monoclinic HfO2 (P21/c) / PBEsol (remark: doubtful: it includes the strain energy of another functional's geometry) / energy of formation -3.56 eV per atom [measured: formation enthalpy = -1145 kJ/mol (298 K, Barin thermochemical tables)]
ordered In0.75Ga0.25P (Cm, No. 8), (010)-oriented surface, thickness t = 8.1 Å / r²SCAN / mean distance to the nearest neighbour 2.433 Å / distance between the film's outermost nuclei 6.892 Å / shortest distance between two atoms 2.305 Å
WTi3C4 (R-3m) / PBEsol / density of states within about 0.4 eV of the Fermi level 0.281 states/eV per atom
ordered Nb3Al0.5In0.5 (Pm-3, No. 200) / PBE (remark: doubtful: the cell and its end members may not have kept one structure) / energy of mixing from Nb3Al and Nb3In in the Pm-3n structure 2.256 meV/atom
ordered Ge0.3Si0.7 (Cm, No. 8) / PBE / lattice constant a 13.03 Å / lattice constant b 3.929 Å / lattice constant c 9.622 Å / β of the conventional cell 119.5 °
muriate of potash (KCl), (001)-oriented surface, thickness t = 12.5 Å / WC / calculated band gap 5.16 eV [measured: bulk KCl (Fm-3m): band gap = 8.4 eV (direct)]
germanium (Ge), (111)-oriented surface, hydrogen-terminated film, 16.6 Å thick / PBE / ionization potential 4.39 eV
AlGaNP (R3m, No. 160), Se substitutional on P, sublattice concentration 1/7 / PBEsol / lattice constant a 3.527 Å / lattice constant c 17.49 Å / mean distance from the doped site to its 4 nearest neighbours 2.414 Å / change in volume per atom 1.667 %